Computed values

PET-OMAD-S (machine-learned potential) run on Te [Cmmm] finished: volume = 31.1 Å³/atom; vs experimental value: Te (P3121): volume 33.99 Å³/atom (diffraction)